Simulation summary

Calculations on a sheet of Li3ScGa2S6 with GGA-PBE (remark: doubtful: it includes the strain energy of another functional's geometry) yield an E_form of -1.03 eV/atom.
With CHGNet 0.3.0 (machine-learned potential), we obtain for rhombohedral Bi₂CaO₄ [No. 160] a volume per atom of 17.6 Å³ per atom.
With GGA-PBEsol, we obtain for hexagonal Cu₅Gd [No. 191] (+2% (0001) biaxial strain) an electronic DOS g(EF) of 0.631 states/eV per atom, a spin polarisation of the electronic states near the Fermi level of 10.37 % and an average in-plane stress (tensile positive) of 3.269 GPa.
Calculations on SrO [P4/nmm] with GGA-PBEsol yield a ΔE (vs. P63/mmc phase) of 185.1 meV per atom.
Calculations on antiperovskite Cr3GaN [Pm-3m] (-1.2% biaxial strain in the (001) plane) with SevenNet-0 (machine-learned potential) yield a volume per atom of 11.1 Å³ per atom.
Calculations on tetragonal ordered Ge₀.₇₅Si₀.₂₅ [No. 115] (-2% (100) biaxial strain) with Tersoff (force field) yield a lowest zone-centre optic mode frequency (negative when imaginary) of 166.2 cm⁻¹.
With HSE06@PBE, we obtain for rhombohedral LuNaS₂ [No. 166] (shear strain of +1.2% between the [11̄00] and [112̄0] directions) a calculated Eg^dir of 4.386 eV.
With GGA-PBE, we obtain for Sr3HfRuO7 [I4mm] (remark: doubtful) a magnetization M of 0.18 μB/atom.
Calculations on rhombohedral NiCoMn₂Sb₂ [No. 160] (pressurized to 12 GPa) with MACE-MPA-0 (machine-learned potential) yield a volume per atom of 15.6 Å³ per atom.
Experimentally, unstrained NiTe (P63/mmc) has a volume of 18.15 Å³/atom (diffraction). Calculations on hexagonal NiTe (uniaxial [0001] strain of -1%) with DFT-LDA yield a volume per atom of 17.5 Å³ per atom.
In experiments on BAs (F-43m) at ambient pressure, the smallest direct gap is 4.12 eV (298 K, ellipsometry). Calculations on cubic BAs [No. 216] (pressurized to 4 GPa) with mBJ yield a calculated Eg^dir of 3.798 eV.
With MACE-MPA-0 (machine-learned potential), we obtain for cubic Al₂Ir [No. 225] a volume per atom of 17.0 Å³ per atom.